DFT results

Calculations on In3PAs2 in Imm2 with PET-OMAD-S (machine-learned potential) (remark: without LO-TO splitting) yield a highest zone-center phonon frequency of 309 cm-1. With HSE06, we obtain for ordered MgS₀.₅Se₀.₅ in I4̄2d (under biaxial strain of -3% in the (001) plane, other dimensions fixed) a calculated smallest direct gap of 4.338 eV. With PBEsol, we obtain for Ba₄Li₃AgSb₄ in Imm2 a hole mass (harmonic mean over directions) of 0.204 m_e, a shear modulus (Hill average) of 26.06 GPa, a Young's modulus (Hill average) of 62.91 GPa, a Poisson's ratio (Hill average) of 0.207 and a longitudinal speed of sound in a polycrystal of 3.655 km/s. Calculations on Nb2PtPd in P4/mmm with r²SCAN yield a density of 12.55 g/cm³, a mean distance to the nearest neighbour of 2.806 Å, a lattice constant a of 3.968 Å, a lattice constant c of 4.097 Å and a mean distance from the Pd site to its 12 nearest neighbours of 2.836 Å. With PBEsol, we obtain for WO2 in Fm-3m (-0.5% biaxial strain in the (001) plane) (remark: without LO-TO splitting) a highest zone-center phonon frequency of 560 cm-1. With r²SCAN, we obtain for lithium niobate-type magnesium titanate (-1% strain applied along the [0001] axis) an energy relative to the unstrained cell of 0.875 meV/atom and a uniaxial stress, positive in tension of -2.458 GPa. Calculations on NiSiO3 in R-3 with HSEsol (remark: without LO-TO splitting) yield a highest zone-center phonon frequency of 814 cm-1. In experiments on unstrained LuVO4 (I41/amd), the volume is 12.80 Å³/atom (298 K, diffraction). With PBEsol, we obtain for zircon-type LuVO4 in I41/amd (+0.8% biaxial strain in the (001) plane) a volume of 12.8 Å³/atom.